Computed values

Q: What does r2SCAN+rVV10 give for monoclinic CdBe₃S₄ (space group P2₁, No. 4)?
A: The shear modulus is 48 GPa and the Young modulus is 121 GPa.

Task: estimate the r²SCAN result for cubic Zr₅Os₄ (space group I-43m, No. 217).
Answer: ΔH_f -0.52 eV/atom

Q: What does r²SCAN give for the neutral N vacancy in orthorhombic Li₂TiN₂ (space group Pmma, No. 51) (N-rich limit)?
A: The formation energy is 4.28 eV.

Q: What does r2SCAN+rVV10 give for orthorhombic WTeS (space group Cmc2₁, No. 36)?
A: The ΔH_f is -0.48 eV/atom.

Q: What does r2SCAN+rVV10 give for BaCaY2F10 (space group Cc)?
A: The ΔH_f is -4.42 eV/atom.

Q: What does the study of a defect (r2SCAN+rVV10, against HSE06's band edges) give for an interstitial Ni atom in claudetite II (As₂O₃) (space group P2₁/c, No. 14)?
A: The ΔH_f of the defect at E_F = E_VBM + E_g/2 in its most favorable growth limit is 2.20 eV and the interstitial incorporation energy of nickel from its elemental phase, with the Fermi level at the centre of the band gap is 1.60 eV.

Task: estimate the r²SCAN result for tetragonal Nb₂RuPt (space group P4/mmm, No. 123).
Answer: ΔH_f -0.47 eV/atom

Task: estimate the GGA-PBEsol result for Ca2Cu2Ga (space group Immm).
Answer: net magnetization 0.00 μ_B/atom

Q: What does r2SCAN+U give for triclinic Cu₁₃O₇ (space group P-1, No. 2)?
A: The ΔH_f is -0.57 eV/atom.

Task: estimate the r2SCAN+rVV10 result for tetragonal BaO₂ (space group I4/mmm, No. 139).
Answer: ΔH_f -2.17 eV/atom
In experiments on it, the formation enthalpy is -629.7 kJ/mol (298 K).

Task: estimate the GGA-PBEsol result for tetragonal Y₁₀HfN₁₂ (space group I4mm, No. 107).
Answer: density 6.24 g/cm3, energy relative to competing phases 38 meV per atom and DOS at the Fermi level 0.12 per eV per atom

Task: estimate the r2SCAN+rVV10 result for rhombohedral K₄CaI₆ (space group R-3c, No. 167).
Answer: net magnetization 0.00 μ_B/atom

Task: estimate the HSE06 result for MgZn5O6 (space group P31m).
Answer: calculated E_g (direct) 2.92 eV, density 5.19 g/cm3 and energy relative to competing phases 12 meV per atom

Task: estimate the r2SCAN+U result for rhombohedral MnFeVSb₂(PO₄)₆ (space group R3, No. 146).
Answer: shear modulus 46 GPa and Young modulus 113 GPa

Task: estimate the r²SCAN result for trigonal Dy₄O₅S (space group P-3m1, No. 164) (remark: 4f moments left out).
Answer: net magnetization 0.00 μ_B/atom

Task: estimate the r²SCAN result for orthorhombic Pt₃In₂ (space group Pnma, No. 62).
Answer: net magnetization 0.00 μ_B/atom

Task: estimate the r²SCAN result for cubic Fe₇Co₈Al (space group Pm-3m, No. 221).
Answer: shear modulus 122 GPa and Young modulus 305 GPa

Q: What does rev-vdW-DF2 give for Cs3Li2CuSeS2 (space group Pmmn)?
A: The net magnetization is 0.00 μ_B/atom.

Q: What does r2SCAN+rVV10 give for tetragonal Si₂BP (space group I-42d, No. 122)?
A: The net magnetization is 0.00 μ_B/atom.

Task: estimate the r²SCAN result for rhombohedral Fe₄Co₃Ru (space group R-3m, No. 166).
Answer: site magnetic moment (max.) 3.14 Bohr magnetons, magnetization 2.27 T, modulus of the electron spin polarization P(E_F) 22 % and E(lowest non-FM order) − E(FM) 85.5 meV per magnetic atom

Q: What does LDA give for cubic Tl₃VO₄ (space group I-43m, No. 217)?
A: The density is 8.60 g/cm3 and the energy relative to competing phases is 64 meV per atom.

Q: What does r²SCAN give for Ba2BiInO6 (space group Fm-3m)?
A: The density is 7.61 g/cm3, the energy relative to competing phases is -29 meV per atom and the E_coh is 4.72 eV/atom.

Q: What does r²SCAN give for rhombohedral Mn₂O₃ (space group R-3, No. 148)?
A: The ΔH_f is -2.05 eV/atom.
Experimentally, Mn2O3 (phase not stated) has a formation enthalpy of -958.36 kJ/mol (298 K).

Q: What does r²SCAN give for the triclinic La₈PtTa₆MoO₃₂(001) surface (space group P1, No. 1) (remark: may be polar)?
A: The specific surface energy is 1.10 J/m2.

Q: What does HSE06 give for orthorhombic Sr₂PtO₃ (space group Imm2, No. 44)?
A: The calculated bandgap is 2.41 eV.

Task: estimate the HSE06+D3 result for tetragonal CuBe₂GaTe₄ (space group I-4, No. 82).
Answer: volume per atom 23.6 Å3/atom

Task: estimate the HSEsol result for tetragonal Th₂N₂Te (space group I4/mmm, No. 139).
Answer: volume per atom 21.4 Å3/atom
Measurements on it find a volume of 21.81 Å³/atom (diffraction).

Q: What does r2SCAN+rVV10 give for cubic CoS (space group F-43m, No. 216)?
A: The density is 4.34 g/cm3, the energy relative to competing phases is -6 meV per atom and the E_coh is 4.53 eV/atom.
In experiments on CoS (P63/mmc), the density is 5.45 g/cm³ (sulfur-rich CoS1+x, x = 0.04-0.13) and the cohesive energy is 805 kJ/mol (heats of formation).

Q: What does r²SCAN give for tetragonal LaRuSi₃ (space group I4mm, No. 107)?
A: The average vacancy-set energy is 2.02 eV.

Q: What does r²SCAN give for tetragonal Cu₂VO₄ (space group I4₁/amd, No. 141)?
A: The ΔH_f is -1.60 eV/atom.

Task: estimate the r2SCAN+rVV10 result for rhombohedral KYNb₆Cl₁₈ (space group R3, No. 146).
Answer: shear modulus 19 GPa and Young modulus 46 GPa

Q: What does G0W0@r2SCAN (with r2SCAN's spin-orbit coupling added) give for Sr3Ga3Ge2TaO14 (space group P321)?
A: The calculated direct QP gap (G₀W₀+SOC) is 6.17 eV and the calculated G₀W₀+SOC gap difference E_g(direct) − E_g(fundamental) is 0.05 eV.